Calculated properties

At the DFT-PBE level, MoAl intermetallic (Cmmm) shows a N(E) within ~0.2 eV of EF of 0.570 states/eV per atom and an average Fermi velocity of 5.978 10⁵ m/s. According to DFT (r2SCAN), NiSi2 (Fm-3m) has a N(E) within ~0.2 eV of EF of 0.272 states/eV per atom, an average Fermi velocity of 6.678 10⁵ m/s, an arithmetic mean of the Voigt and Reuss shear moduli of 58.25 GPa, an E_Hill of 156.2 GPa, an elastic stiffness coefficient c11 of 206.7 GPa and an elastic stiffness coefficient c12 of 141.7 GPa. At the r²SCAN+rVV10 level, tungsten diphosphide (C2/m) (-1.5% biaxial strain in the (001) plane) shows a N(E) within ~0.2 eV of EF of 0.231 states/eV per atom. According to r²SCAN+rVV10, LaSbN2I2 (Pmm2) (at 4 GPa) has a N(E) within ~0.2 eV of EF of 0.157 states/eV per atom. According to r²SCAN+D3(BJ), AlB3N3As (Pmm2) (remark: doubtful) has a N(E) within ~0.2 eV of EF of 0.100 states/eV per atom. In the lab, unstrained MnSi (cubic B20, P213) shows an ordered moment of 0.4 μB (for Mn, 0 K). At the DFT (LDA) level, B20 manganese monosilicide (+0.8% uniaxial strain along [111]) shows a N(E) within ~0.2 eV of EF of 0.936 states/eV per atom, a spin polarisation near the Fermi level of -8.75 %, a maximum local spin moment of 0.650 μ_B, an E(ε) − E(0) of 0.748 meV/atom and a uniaxial stress σ (positive in tension) of 3.058 GPa. According to DFT-PBE, CaGaN (calcium gallium nitride) (P4/nmm) (+1.6% biaxial strain in the (001) plane) has a N(E) within ~0.2 eV of EF of 0.147 states/eV per atom. At the DFT (LDA) level, AuLi3 intermetallic (Pm-3m) shows a N(E) within ~0.2 eV of EF of 0.327 states/eV per atom.